AgCd₂GaS₄ (Pmn2₁) was studied in a search for surface states (r2SCAN) (remark: may differ on a face or cut of like energy), where its computed in-gap extent of unoccupied surface states below the bulk CBM equals 0.00 eV, its computed extension of filled surface states into the gap from the valence band edge equals 0.06 eV and its computed combined extension of occupied and unoccupied surface states into the gap equals 0.06 eV.
the (110) Mg₃Te₄Zn surface (P4̄3m) was studied in HSE06, as a correction to r2SCAN+rVV10, where its ionisation energy calculated with HSE06 equals 6.19 eV and its hybrid-functional (HSE06) electron affinity at the most stable facet equals 3.38 eV.
Within r²SCAN, the (100) O₇Pb₃Ti₂ surface (Cmc2₁) (remark: on (100), nearest to O) is found to have a ΔE‡_diss from H₂(g) (r²SCAN) of 0.752 eV and a H₂ dissociation TS energy (r2SCAN) of 0.75 eV.
Within PBEsol, NY₃Zn (Pm3̄m) is found to have an average surface energy of the equilibrium crystal shape of 1.202 J/m2, a largest {hkl} Wulff area fraction of 55 %, a flatness of the Wulff construction of 1, an elongation of the equilibrium crystal habit of 1, a sphericity of the equilibrium crystal shape of 0.93 and a nanoparticle formation energy (size 5 nm) of -0.668 eV atom⁻¹.
Within r2SCANh, Nb₂O₆SrTi₂ (P4/mmm) is found to have a computed band gap of 0.00 eV.
Within HSE06, BaMg2N2 (P-3m1) is found to have a computed direct band gap of 2.29 eV and a computed band gap with SOC of 1.93 eV.
Within derived from HSE06, and from the study of doping limits (r2SCAN+rVV10, against HSE06's band edges), Ca4Sb2Te (I-42d) is found to have an energy difference between the n-type and p-type doping limits of 1.01 eV.
Ga₂Mg₄Y (Cmmm) was studied in r²SCAN, where its G equals 33 GPa and its elastic modulus (E) equals 83 GPa.
Within r2SCAN, against HSE06's band edges, a nitrogen interstitial in Cd₄S₃Se (Pmn2₁) is found to have an E_C − E_D of 0.70 eV, an acceptor level above the VBM of 1.96 eV and a deepest defect transition level, from the nearer of the VBM and CBM of 0.70 eV.
Ba2Sr(BO3)2 (C2/m) was studied in r2SCAN+U ΔSCF, scaled to measurement, where its lowest Eu²⁺ 4f–5d absorption energy equals 2.19 eV.
the (213̄0) C14 Ru₂Sc surface was studied in r2SCAN+rVV10, where its vacuum work function equals 4.05 eV.
Mo₄Na₄O₁₆Th (I4₁/a) was studied in r²SCAN, where its extraction voltage of the most weakly bound Na atom equals 5.90 V, its V(pristine) − V(with one vacancy) for the most weakly bound Na atom equals -6.1 Å3, its binding energy of the most weakly bound Na atom equals 5.90 eV and its M_tot(cell with one Na atom removed) − M_tot(pristine cell) equals 1 μ_B.
Experimentally, Al2Er (Fd-3m) has a saturation moment per atom of 2.567 μB (single crystal, 2 K, SQUID magnetometry at 7 T along the easy axis [111]). Within r²SCAN, cubic Laves phase Al₂Er (remark: 4f moments left out) is found to have a magnetization M of 0.00 μ_B/atom.
Experiment gives La7Ni3 (P63mc) a volume of 28.83 Å³/atom (diffraction). La₇Ni₃ (P6₃mc) was studied in r²SCAN, where its average volume per atom equals 28.4 A^3/atom.
the (010) B₄CaS₇ surface (Pmn2₁) was studied in r²SCAN, where its surface energy γ equals 0.43 J/m2.
OPYZn (R3̄m) was studied in the study of doping limits (r2SCAN, against HSE06's band edges), where its E_C − E_F at the n-type doping limit equals 0.66 eV, its Fermi-level limit for hole doping, measured upward from the top of the valence band equals -0.70 eV and its lower of the n-type and p-type doping limits equals -0.70 eV.
The (33-1) surface of CaCd2Te3 (Cc) was studied in r2SCAN+rVV10, where its surface energy γ equals 0.38 J/m2.
the (110) AlTiZr₂ surface (Fm3̄m) was studied in r²SCAN, where its surface energy γ equals 1.75 J/m2.
Within r²SCAN, Mg₂SSe (P4̄m2) is found to have a G of 19 GPa and an elastic modulus (E) of 52 GPa.
the (101̄4) Fe₈MnTa₃ surface (R3m) was studied in r²SCAN, where its surface energy γ equals 2.87 J/m2.
Within RPBE, the (211) B₄NiTm surface (Pbam) (remark: on (211), next to B and Tm) is found to have an E_ads(dissociated H₂S, adjacent fragments, RPBE) of -2.10 eV.
B₂FeO₄ (Pbcn) was studied in r²SCAN (remark: the magnetic order is undecided), where its magnetization M equals 0.00 μ_B/atom.
Within r²SCAN, LaMoO₃ (Pnma) is found to have an average volume per atom of 13.2 A^3/atom.
the (101̄0) Sc₅Te₃ surface (P6₃/mcm) was studied in r²SCAN, where its surface energy γ equals 0.62 J/m2.
Within r²SCAN, Al₃Ru₄Ti (I4/mmm) is found to have a G of 114 GPa and an elastic modulus (E) of 291 GPa.
GaI₃O₉ (P6₃) was studied in the study of doping limits (r2SCAN, against HSE06's band edges), where its E_C − E_F at the n-type doping limit equals 1.42 eV and its Fermi-level limit for hole doping, measured upward from the top of the valence band equals 1.81 eV.
YAlC (Cmcm) was studied in r2SCAN+D4, where its average volume per atom equals 16.2 A^3/atom.
MgRu₂Sb (Fm3̄m) was studied in PBEsol, where its computed band gap equals 0.00 eV.
CGeTiV (P3̄m1) was studied in r²SCAN, where its volumetric mass density equals 6.10 g cm⁻³, its E_compound − E_competing phases equals 3 meV/atom, its cohesion energy equals 5.93 eV atom⁻¹ and its density of states at the Fermi level equals 0.36 per eV per atom.
La₂OSn (Cmcm) was studied in r2SCAN+rVV10, where its magnetization M equals 0.00 μ_B/atom.
Within r²SCAN, the (12-32) surface of Sr4ZrO6 (R-3c) is found to have a surface energy γ of 1.02 J/m2.
Within r2SCAN+rVV10, CaO₈Re₂ (P3̄m1) is found to have an average volume per atom of 15.5 A^3/atom.